{"formula": "LuNbN2Br2", "case": "sheet", "xc": "HSE06 hybrid DFT", "remark": "doubtful", "EA [eV]": 5.82}
{"formula": "AlB2N3", "sg": "P6_3mc, No. 186", "case": "(0001) in-plane biaxial strain of -0.5%", "xc": "DFT (PBE)", "calculated direct band gap [eV]": 4.935}
{"formula": "PtS", "sg": "P42/mmc", "xc": "optB88-vdW", "calculated direct band gap [eV]": 0.153, "experimental value": "band gap 0.64 eV (tetragonal, B17, polycrystal, thermal gap, p-type)"}
{"formula": "SnGeSe4", "case": "sheet, in-plane εxx = εyy = +2.4%", "xc": "SCAN", "EA [eV]": 5.67}
{"formula": "AuCo3Sn4", "sg": "C2/m", "xc": "DFT (PBEsol)", "average nearest-neighbor distance at the 8-coordinate Co site [angstrom]": 2.601}
{"formula": "MnCuB8", "sg": "C2/m, No. 12", "xc": "DFT (PBE)", "remark": "doubtful: it includes the strain energy of another functional's geometry", "formation energy per atom [eV per atom]": 0.17}
{"formula": "vacancy-ordered double perovskite Cs2TeCl6", "sg": "Fm-3m", "xc": "DFT (PBEsol)", "V/N [Å^3/atom]": 31.5, "experimental value": "volume 31.69 Å³/atom (diffraction)"}
{"formula": "B20 cobalt monosilicide", "sg": "P2_13, No. 198", "xc": "GFN1-xTB (tight binding)", "V/N [Å^3/atom]": 11.5}
{"formula": "TiTaNb5N7", "sg": "I4mm, No. 107", "case": "at a pressure of 4 GPa", "xc": "DFT (PBEsol)", "D(E) averaged from about 0.4 eV below to about 0.4 eV above EF [states/eV per atom]": 0.440}
{"formula": "CaAl2Si2-type BaCd2As2", "sg": "P-3m1, No. 164", "xc": "vdW-DF", "Hill-averaged shear modulus GH [GPa]": 23.54, "isotropic Young's modulus in the Voigt–Reuss–Hill (VRH) scheme [GPa]": 59.11, "c11 [GPa]": 74.89, "c12 [GPa]": 23.79, "c13 [GPa]": 23.81, "c33 [GPa]": 70.25}
{"formula": "CoCuSbP", "sg": "P3m1", "case": "-1% biaxial strain in the (11-20) plane", "xc": "DFT-LDA", "calculated Eg [eV]": 0.00}
{"formula": "SnGeSi2O8", "sg": "C2, No. 5", "case": "-0.8% strain applied along the [100] axis", "xc": "r2SCAN meta-GGA", "V/N [Å^3/atom]": 15.0}
{"formula": "HfWB", "sg": "P3m1, No. 156", "xc": "r2SCAN meta-GGA", "D(E) averaged from about 0.2 eV below to about 0.2 eV above EF [states/eV per atom]": 0.768, "average vF [10⁵ m/s]": 3.414}
{"formula": "CrOBr", "case": "sheet", "xc": "DFT (PBEsol)", "electron band mass [m_0]": 0.88}
{"formula": "SnGe3Se4", "case": "sheet, in-plane εxx = εyy = -0.8%", "xc": "PBE+SOC", "remark": "doubtful", "VBM depth below vacuum [eV]": 4.30}
{"formula": "HfSn2S5Se", "case": "sheet", "xc": "SCAN", "remark": "doubtful", "EA [eV]": 5.63}
{"formula": "RbFe3F10", "sg": "I-42m, No. 121", "xc": "PBE+U", "formation energy per atom [eV per atom]": -2.54}
{"formula": "RbNaTa2O6", "sg": "P4/mmm, No. 123", "xc": "SevenNet-l3i5+D3(BJ) (machine-learned potential)", "formation energy per atom [eV per atom]": -2.66}
{"formula": "zinc-blende ZnSe", "sg": "F-43m, No. 216", "xc": "DFT (PBEsol)", "remark": "doubtful", "mean electronic dielectric constant ε∞": 7.440, "long-wavelength index of refraction (isotropic average)": 2.728, "experimental value": "electronic permittivity 6.2 (zincblende, 300 K), refractive index 2.61 (at 600 nm, CVD material)"}
{"formula": "NiRu2", "sg": "P-3m1, No. 164", "xc": "DFT-LDA", "D(E) averaged from about 0.2 eV below to about 0.2 eV above EF [states/eV per atom]": 1.358, "directionally averaged bare plasma frequency [eV]": 7.663, "bare in-plane plasma frequency ωp,ab [eV]": 8.248, "Drude ħω_p (c-axis component) [eV]": 6.333, "ρ0λ averaged over transport directions [10⁻¹⁶ Ω m²]": 4.227, "bulk resistivity × MFP, basal plane [10⁻¹⁶ Ω m²]": 3.778}
{"formula": "TlGaPAs", "sg": "Pmm2, No. 25", "xc": "AM05", "V/N [Å^3/atom]": 25.4}
{"formula": "RbMoRuAs2", "sg": "I-4m2, No. 119", "case": "+2.4% strain applied along the [110] axis", "xc": "AM05", "D(E) averaged from about 0.2 eV below to about 0.2 eV above EF [states/eV per atom]": 0.639}
{"formula": "InGa2AlP4", "sg": "Pm", "case": "+1.5% biaxial strain in the (010) plane, other dimensions held", "xc": "DFT (PBE)", "average nearest-neighbor distance ⟨dNN⟩ [angstrom]": 2.427, "smallest first-neighbour distance of aluminum [angstrom]": 2.387, "longest Al bond length in the first coordination shell [angstrom]": 2.466}
{"formula": "MgCd2ZnTe4", "sg": "I-4, No. 82", "xc": "DFT (PBE)", "unit-cell parameter a [angstrom]": 6.480, "c [angstrom]": 12.95, "ρ [g/cm3]": 5.037, "average nearest-neighbor distance ⟨dNN⟩ [angstrom]": 2.748, "smallest first-neighbour distance of magnesium [angstrom]": 2.810, "longest Mg bond length in the first coordination shell [angstrom]": 2.810}